First-principles data

[PBE] YPt2InP in P4/nmm: computed band gap = 0.00 eV
[AM05] CdZnTe2 in R3m, (0001)-plane biaxial strain: -1.5%: computed band gap = 0.75 eV
[HSE06] Sc2InAl2N5 in C2/m: computed band gap = 2.68 eV
[HSE06@PBE] Ga3AlN4 in P3m1: computed band gap = 3.65 eV; vs expt.: Ga3AlN4 (alloy, P63mc): band gap = 3.95 eV (film, 106 nm, 300 K, spectroscopic ellipsometry)
[optB88-vdW] Sn2Si5C2Ge5 in R3m, +1% uniaxial strain along [0001]: computed band gap = 0.00 eV
[HSE06@PBE] paraelectric lithium niobate: computed band gap = 4.55 eV; vs expt.: LiNbO3 (R3c): optical gap = 3.8 eV (single crystal, approximate, absorption edge at 330 nm)
[PBE] titanium monoselenide (TiSe) in Pnma: computed band gap = 0.00 eV
[PBEsol+D3(BJ)] RbBi2 in Fd-3m: computed band gap = 0.00 eV; vs expt.: band gap = 0 eV (a metal, no gap)
[HSEsol] CaTiO3 in P4mm, on the lattice of PbTiO3: computed band gap = 3.87 eV; vs expt.: unstrained CaTiO3 (orthorhombic perovskite, Pnma): band gap = 3.46 eV
[PBE0@PBE] GeBiSb3S7 in P3m1, under 0.5 GPa: computed band gap = 1.32 eV
[PBEsol] trichromium silicide (Cr3Si) in Fm-3m, (110)-plane biaxial strain: +2% (remark: doubtful): computed band gap = 0.00 eV; vs expt.: unstrained Cr3Si (A15, Pm-3n): band gap = 0 eV (metallic, no gap)
[AM05] NiPt3Pd2Au2 in Fmm2, (010)-plane biaxial strain: +2.25%: computed band gap = 0.00 eV